DFT results

Formula & Symmetry & Case & Theory & Remark & Result & experiment \\
\hline
AgCoF3 & P-1 & - & r²SCAN+U and HSE06 & - & static relative permittivity 6.7 & - \\
Zn₂SnS₄ & I4̄2m & - & hybrid DFT (HSE06) & - & high-frequency relative permittivity 5.35; refr. index 2.31; Δn 0.058; normal-incidence reflectivity from ε_∞ 0.157; electronic part of the polarisability (α_el) 22.3 Å³ per formula unit & - \\
ordered Mg₀.₇₅Zn₀.₂₅Se & P4̄3m & at 600 K & r²SCAN+rVV10 & - & cutoff frequency for 50% of the phonon heat transport 45 cm⁻¹; cutoff frequency for 90% of the phonon heat transport 101 cm⁻¹ & - \\
Ca₂Sc₂Si₂O & I4/mmm & at 300 K & DFT (r2SCAN) & metallic, and in good metals electrons carry most of the heat; the lattice part leaves out scattering by electrons, so may be too high & phonon thermal conductivity 8.3 W/m·K; lattice thermal conductivity without isotope scattering 8.4 W/m·K; polycrystalline lattice thermal conductivity (100 nm grain size) 5.1 W/m·K; phonon thermal diffusivity 4.6 mm²/s; volumetric heat capacity at constant volume 1.81 MJ/(m³ K); mode-heat-capacity-weighted average anharmonic linewidth as a percentage of frequency 1.3 & - \\
Ca₃Sb₂ & Pnma & - & r²SCAN+rVV10 and r²SCAN & - & strongest IR peak position 164 cm⁻¹; intensity of the strongest IR band 423 km/mol; infrared intensity sum 1514 km/mol; highest polar LO phonon frequency 227 cm⁻¹ & - \\
KTb2CuS4 & Cmcm & at 300 K & DFT (r2SCAN) & - & v_median of heat carriers along the axis of largest κ 1.6 km s⁻¹; median τ_ph (heat carriers, highest-κ direction) 14 ps & - \\
CaY2Te4 & P2/m & - & r²SCAN+rVV10 & - & Ca a-axis RMS displacement at 298 K 0.116 Å; Ca rms displacement from equilibrium along b, ⟨u_b²⟩^(1/2), at 298 K 0.107 Å; Ca c-axis RMS displacement at 298 K 0.103 Å; Y a-axis RMS displacement at 298 K 0.097 Å; Y rms displacement from equilibrium along b, ⟨u_b²⟩^(1/2), at 298 K 0.095 Å; Y c-axis RMS displacement at 298 K 0.109 Å & - \\
Ba₃P₁₄ & P2₁/c & - & DFT (r2SCAN) & - & volume 25.9 Å3/atom & volume 24.94 Å³/atom (diffraction) \\